Simulation summary

PBE run on tetragonal MnCr5As2 [P-4m2] finished: G-modulus = 108 GPa, Young's modulus (Y) = 276 GPa
r2SCAN run on monoclinic MgY4Se3S4 [Cm] finished: density ρ = 3.96 g cm⁻³, formation energy ΔEcp relative to the most competing phases = 36 meV atom⁻¹
r2SCAN run on K2ReH9 [R32] finished: H Bader charge = -0.33 e
an optimally tuned hybrid with spin-orbit coupling run on triclinic ordered Cs0.5Li0.5AsO3 [P1] finished: theoretical electronic band gap = 6.96 eV
r2SCAN+rVV10 run on tetragonal CdK2O2 [I4/mmm] finished: density ρ = 3.58 g cm⁻³, formation energy ΔEcp relative to the most competing phases = 66 meV atom⁻¹, atomisation energy per atom = 3.04 eV atom⁻¹
r2SCAN run on tetragonal AuMn [P4/mmm] finished: heat of formation = -0.34 eV atom⁻¹
r2SCAN run on Na3Si5B3O16 [P63] finished: mean atomic volume = 10.9 Å³/atom
PBE run on 2H-barium cobaltate [P63/mmc] finished: mean atomic volume = 13.4 Å³/atom; vs experiment: BaCoO3 (P-6m2): volume 13.11 Å³/atom (diffraction)